At the MACE-MPA-0 (machine-learned potential) level, Sc3CoIn2 (P4/mmm) shows a formation energy of -0.4 eV per atom.
At the PBEsol level, MoMnAs (P4/nmm) (remark: not the ground state) shows a density of states within about 0.2 eV of the Fermi level of 0.887 states/eV per atom, a spin polarisation near the Fermi level of -20.75 %, a largest spin moment on one atom of 2.827 μB, a magnetocrystalline anisotropy (positive for an easy axis) of -0.170 meV/atom, a magnetocrystalline anisotropy per volume (positive for an easy axis) of -1.823 MJ/m³ and an orbital moment of the most magnetic element of 0.032 μB.
At the TM level, B-Ta2O5 (under uniaxial strain of +2.25% in the [100] direction) shows a volume of 12 Å³ per atom. In experiments on unstrained Ta2O5 (Pmmm), the volume is 12.73 Å³/atom (diffraction).
At the HSE06 level, Cs4CuAuAs2 (C2/m) (in the unit cell of Cs4CuAgAs2) shows a computed band gap of 1.6 eV.
At the PBEsol level, YMn2SnSi (I4mm) (+1% uniaxial strain along [110]) shows a volume of 17 Å³ per atom.
At the LDA level, β-BeO ((001) plane strained biaxially by +1%) shows a mean electronic relative permittivity of 3.023, a long-wavelength refractive index (mean over directions) of 1.739 and a birefringence (extraordinary less ordinary index) of -0.019. Measurements on unstrained BeO (P63mc) find a refractive index of 1.724 (at 589 nm). Measurements on unstrained BeO (bromellite, P63mc) find a size of the birefringence of 0.015 (at 589 nm). Measurements on unstrained BeO (wurtzite, P63mc) find an electronic permittivity of 3.
At the HSE06 level, ordered Ta0.25Nb1.75N (P3m1) shows a computed band gap of 0.0 eV.
At the HSE06 level, CaO ((110) plane strained biaxially by -2.4%) shows a computed band gap of 5.2 eV. Experiment gives unstrained CaO (NaCl type, Fm-3m) a band gap of 7.0 eV (approximate value).